DFT (PBE) gives CuCoAl2 [#123] a lowest optical phonon at the zone centre (negative if imaginary) of 149.5 cm⁻¹.
DFT-LDA gives SnGeSe2 [#166] (+0.75% uniaxial strain along [1-100]) a theoretical band gap of 0.00 eV.
DFT (PBEsol) predicts that MnTa2W2Cr [C2/m] has a net magnetic moment of 0.14 μB per atom.
DFT (PBE) predicts that Li2SbNbO6 [#148] has a hole mass (harmonic mean over directions) of 2.255 m_e, a shear modulus (Hill average) of 97.40 GPa, a Young's modulus (Hill average) of 237.7 GPa, an elastic constant C11 of 263.3 GPa and an elastic constant C12 of 53.28 GPa.
DFT (PBE) predicts that KO4Br [#88] has a volume of 17.8 Å³ per atom. Measurements on KO4Br (Pnma) find a volume of 16.50 Å³/atom (diffraction).
PET-OMat-S (machine-learned potential) predicts that MnGa [#198] has a formation energy of -0.06 eV per atom.
MACE-MPA-0 (machine-learned potential) predicts that Cd4SeTe3 [#156] (+2% biaxial strain in the (0001) plane) (remark: without LO-TO splitting) has a highest zone-center phonon frequency of 168 cm⁻¹.
DFT-LDA predicts that ReSSe [R3m] has a density of states within about 0.2 eV of the Fermi level of 0.668 states/eV per atom and a mean Fermi velocity of 3.594 10⁵ m/s.
HSEsol gives CrSBr [#59] a largest spin moment on one atom of 3.100 μB. In the lab, it shows an ordered moment of 3.09 μB (orthorhombic FeOCl-type, for Cr, 1.8 K, neutron powder diffraction).
DFT (PBEsol) predicts that Li2BeSiO4 [C2221] (-0.5% biaxial strain in the (001) plane) has a longest distance from Si to its first shell of neighbours of 1.648 Å and a strain normal to the (001) plane of 0.414 %.
HSE06@PBE gives Pb3SeO6 [#63] (at 3 GPa) a theoretical band gap of 2.93 eV.
MACE-MPA-0 (machine-learned potential) gives Ru2PtCoSi4 [#6] a lowest optical phonon at the zone centre (negative if imaginary) of 96.02 cm⁻¹.